First-principles data

r2SCAN+rVV10 gives Sn<sub>4</sub>AgSe<sub>8</sub> (R-3m, #166) an average volume per atom of 25.9 Å³ per atom. r2SCAN+U gives Cr<sub>3</sub>Fe<sub>3</sub>Li<sub>4</sub>Sb<sub>2</sub>O<sub>16</sub> (Cm, #8) an average volume per atom of 10.3 Å³ per atom. r²SCAN gives Fe<sub>4</sub>ZrSi<sub>2</sub> (P4<sub>2</sub>/mnm, #136) (without spin polarization) an average volume per atom of 12.3 Å³ per atom. r2SCAN+U gives SnMnF<sub>4</sub> (P-1, #2) an average volume per atom of 14.6 Å³ per atom. r2SCAN+rVV10 predicts that SnGaPt (P4/nmm, #129) has an average volume per atom of 19.7 Å³ per atom. r²SCAN gives Al<sub>23</sub>B<sub>50</sub> (P-1, #2) an average volume per atom of 8.6 Å³ per atom. r²SCAN gives alpha-dysprosium an average volume per atom of 32.4 Å³ per atom. When it is measured, the volume is 31.53 Å³/atom (49 K, diffraction). HSE06 predicts that Nb<sub>2</sub>Mn<sub>2</sub>Zn<sub>2</sub>O<sub>9</sub> (P-3c1, #165) has an average volume per atom of 11.4 Å³ per atom. Measurements on Nb2Mn2Zn2O9 (P3c1) find a volume of 11.46 Å³/atom (diffraction).